DFT results

Q: What does AM05 give for CdHg4Te5 (I-4)?
A: The E_form is -0.2 eV per atom.

Q: What does r2SCAN give for Co4PdAl5 (P4/mmm) (remark: without LO-TO splitting)?
A: The ω_max(Γ) is 426 cm⁻¹.

Task: estimate the PBEsol result for neutral tellurium on the zirconium site in a sheet of ZrTeS4 (cell size N_atoms = 36).
Answer: CBM depth below vacuum 4.8 eV

Q: What does HSE03 give for a (001) slab of VMo4 (C2/m) (8.0 Å thick)?
A: The electron work function is 4.0 eV.

Task: estimate the PBEsol result for a gold-on-mercury substitution (site 4 of 4) in Hg4Zn2Se3Te3 (Pm) (1/8 substitution) (remark: doubtful).
Answer: net spin magnetisation per cell 0.476 μB and maximum site-projected spin moment 0.072 μB

In the lab, YInO3 (P63cm) shows a band gap of 3.8 eV (powder, diffuse reflectance edge).
Q: What does RS-DDH give for yttrium indium oxide (YInO3) (P63cm)?
A: The computed largest Eg near the Fermi energy is 4.312 eV and the computed gap between the highest occupied and lowest unoccupied levels is 4.312 eV.

Task: estimate the r2SCAN result for a (100) slab of PdCuAsO (P4/nmm) (3.9 Å thick).
Answer: E_surf 0.6 J m-2

Task: estimate the PBEsol result for Cs2BaCd2Se4 (C2/m).
Answer: E_form -1.2 eV per atom